Simulation summary

In experiments on Nb2O5 (orthorhombic T-phase, Pbam), the band gap is 3.42 eV (powder, UV-vis spectroscopy). Calculations on orthorhombic Nb2O5 (Pbam, No. 55) with PBE0@PBE yield a theoretical band-gap energy of 5.2 eV.

With GW (G0W0 from PBE), we obtain for tetragonal NaAlH4 (-3% biaxial strain in the (001) plane) a theoretical band-gap energy of 6.9 eV.

With DFT (PBE), we obtain for tetragonal Fe2CoPd (P4/mmm, No. 123) (-3.6% biaxial strain in the (001) plane, other dimensions held) a theoretical band-gap energy of 0.0 eV.

Calculations on orthorhombic ordered Hf0.5Zr0.5O2 (Pmn2_1, No. 31) with DFT (PBE) yield a theoretical band-gap energy of 3.8 eV.

Experiment gives V3Sn (Pm-3n) a band gap of 0 eV (a metal, no gap). With PBE+D2, we obtain for A15 V3Sn (Pm-3n, No. 223) a theoretical band-gap energy of 0.0 eV.

Calculations on trigonal ordered WS0.5Se1.5 (P3m1, No. 156) (+1% uniaxial strain along [1-100], other dimensions held) with GW (G0W0 from PBE) yield a theoretical band-gap energy of 1.2 eV.

Experiment gives PbHfO3 (perovskite, Pbam) a band gap of 3.4 eV (optical measurement). With HSE06 hybrid DFT, we obtain for cubic perovskite PbHfO3 a theoretical band-gap energy of 3.5 eV.

Calculations on rhombohedral ordered Sc0.75Al0.25N (R-3m, No. 166) (-1.5% uniaxial strain along [11-20], other dimensions held) with LAK yield a theoretical band-gap energy of 0.9 eV.